Calculated properties

In the lab, HgSe (F-43m) shows a bulk modulus of 51.7 GPa (zincblende). Within PBE+D4, zinc-blende HgSe (F-43m) is found to have a B_0 of 48 GPa.

tetragonal ZrAs2S6 (P42/m) was studied in PET-OMAD-S (machine-learned potential), where its B_0 equals 15 GPa.

In the lab, Cu (Fm-3m) shows a bulk modulus of 140 GPa (cold-drawn). Cu was studied in r²SCAN, where its B_0 equals 163 GPa.

orthorhombic Fe2Pt3PdNi2 (Cmmm) was studied in EAM (force field), where its B_0 equals 205 GPa.

Within Stillinger-Weber (force field), Cd2Zn6S6TeSe (Pm) is found to have a B_0 of 83 GPa.

Within PBE, Sc4O3S3 (R32) is found to have a B_0 of 115 GPa.

MnVAlB2 (C2/m) was studied in MACE-MPA-0 (machine-learned potential), where its B_0 equals 220 GPa.

Within PET-OMAD-S (machine-learned potential), CsRbAg4I6 (Amm2) is found to have a B_0 of 10 GPa.

In the lab, TlInTe2 (I4/mcm) shows a bulk modulus of 19.4 GPa (tetragonal TlSe-type (B37), powder, high-pressure synchrotron XRD). Within MACE-MPA-0 (machine-learned potential), tetragonal TlInTe2 (I4/mcm) is found to have a B_0 of 21 GPa.

monoclinic BaMoAsPO8 (Cm) was studied in SevenNet-l3i5 (machine-learned potential), where its B_0 equals 54 GPa.

triclinic ordered Ge2Sn0.5Si0.5N4 (P1) was studied in SevenNet-0 (machine-learned potential), where its B_0 equals 171 GPa.

tetragonal ordered CdS0.5Te0.25Se0.25 (I-42m) was studied in Stillinger-Weber (force field), where its B_0 equals 54 GPa.

Within PET-OMat-S (machine-learned potential), rhombohedral NaSc3HgSbAs3 (R3m) is found to have a B_0 of 43 GPa.

rhombohedral ScGaIn2O6 (R3) was studied in LDA, where its B_0 equals 195 GPa.

trigonal ordered Cd0.5Zn0.5S0.75Te0.25 (P3m1) was studied in PET-OMAD-S+D3(BJ) (machine-learned potential), where its B_0 equals 62 GPa.

In the lab, InP (F-43m) shows a bulk modulus of 71.1 GPa (zincblende, 300 K, derived from measured elastic constants, ultrasonic wave velocity). Within PBEsol, zinc-blende InP (F-43m) is found to have a B_0 of 66 GPa.